Computed values

When PtPdF8 in C2 is calculated with HSE03, the computed band gap is 1.72 eV.
When a two-dimensional structure of C (carbon) is calculated with DFT (PBE) (remark: doubtful), the work function is 4.25 eV.
We ran SevenNet-l3i5+D3(BJ) (machine-learned potential) on CsCl-type cesium auride (uniaxially strained by +2.4% along [001]) (remark: without LO-TO splitting) and found that its highest zone-center phonon frequency is 60 cm-1.
We ran PBE+D3(BJ) on AlGa2N3 in P-6m2 and found that its mean electron effective mass is 0.22 m_e.
We ran PET-MAD-S 1.6 (machine-learned potential) on B2 PdIn (uniaxially strained by -0.5% along [001]) and found that its energy relative to the unstrained cell is 0.045 meV/atom and its uniaxial stress, positive in tension is -0.156 GPa.
We ran DFT (PBEsol) on Hf (hafnium) in P6/mmm and found that its lowest optical phonon at the zone centre (negative if imaginary) is 64.83 cm⁻¹.
When SnSi7 in Pm (biaxially strained by +1.5% in the (100) plane) is calculated with PET-OMat-S (machine-learned potential), the energy relative to the unstrained cell is 5.586 meV/atom and the mean in-plane stress, positive in tension is 2.651 GPa.
We ran DFT (r2SCAN) on Zr5SnN6 in C2/m (with the lattice vectors of Ti5SnN6) and found that its density of states within about 0.4 eV of the Fermi level is 0.242 states/eV per atom.
When NbReGe2Si2 in Cm is calculated with MACE-MPA-0 (machine-learned potential), the formation energy is -0.25 eV/atom.
When V6GaSn in Pm-3 (non-spin-polarized) is calculated with DFT (PBE) (remark: doubtful: it includes the strain energy of another functional's geometry), the energy relative to the ferromagnetic start is 4.54 meV per V atom.
We ran DFT (PBEsol) on BaAlSiH in P3m1 (biaxially strained by -2.4% in the (0001) plane) (remark: without LO-TO splitting) and found that its highest zone-center phonon frequency is 1244 cm-1.
When RuIrO4 in Cmmm (biaxially strained by -1.6% in the (010) plane) is calculated with DFT (r2SCAN), the strain normal to the (010) plane is 0.832 %.
We ran DFT (PBEsol) on W3MoO12 in P4/mmm and found that its volume is 13.8 Å³/atom.
We ran DFT (PBE) on Ge3Si13 in Pm (biaxially strained by -1.5% in the (001) plane) and found that its longest distance from Ge to its first shell of neighbours is 2.429 Å and its strain normal to the (001) plane is 0.632 %.
When TaNbWC3 in P3m1 is calculated with DFT (PBEsol), the volume is 10.7 Å³/atom.
When MgZn7O8 in Pm is calculated with DFT (PBE), the lattice constant a is 5.678 Å, the lattice constant b is 3.286 Å, the lattice constant c is 10.56 Å, the density is 5.143 g/cm³, the mean distance to the nearest neighbour is 1.995 Å and the β of the conventional cell is 90.00 °.
When ZrTi9Ge6 in Amm2 (biaxially strained by +1.6% in the (010) plane) is calculated with DFT (PBE), the volume is 17.0 Å³/atom.
We ran DFT (LDA) on cubic BaZrO3 in Pm-3m (+0.8% uniaxial strain along [111]) (remark: without LO-TO splitting) and found that its highest zone-center phonon frequency is 522 cm-1. In the lab, unstrained BaZrO3 (cubic perovskite, Pm-3m) shows a highest zone-centre phonon of 520 cm⁻¹ (ceramic, IR spectroscopy).
We ran DFT (PBEsol) on fluorite-type purple plague (uniaxially strained by -0.75% along [001]) and found that its density of states within about 0.2 eV of the Fermi level is 0.302 states/eV per atom, its mean Fermi velocity is 10.84 10⁵ m/s, its energy relative to the unstrained cell is 0.251 meV/atom and its uniaxial stress, positive in tension is -0.579 GPa.
When MgCo6Si4Ge2 in P3m1 (biaxially strained by +1% in the (0001) plane) is calculated with DFT (PBEsol), the lattice constant a is 4.945 Å, the lattice constant c is 7.436 Å, the density is 6.702 g/cm³, the mean distance to the nearest neighbour is 2.350 Å, the shortest distance from Ge to its first shell of neighbours is 2.369 Å and the longest distance from Ge to its first shell of neighbours is 2.581 Å.
We ran DFT (r2SCAN) on SnGeSi2O8 in C2 (uniaxially strained by -0.8% along [100]) and found that its mean electron effective mass is 0.59 m_e.
When CoAl (cobalt aluminide) in P63/mmc (non-spin-polarized) is calculated with DFT (PBE) (remark: doubtful: it includes the strain energy of another functional's geometry), the energy relative to the ferromagnetic start is 17.36 meV per Co atom.
When SbAsP2 in P1 (+2.25% shear strain between [010] and [100]) is calculated with PBE+D3(BJ) (remark: without LO-TO splitting), the highest zone-center phonon frequency is 337 cm-1.
We ran GW (G0W0 from PBE) on LiCuS in F-43m (external pressure of 4 GPa) and found that its computed band gap is 1.67 eV. Experiment gives LiCuS (phase not stated) an optical gap of 2.5 eV (assuming forbidden direct transition, sputtered film, optical transmission and reflection).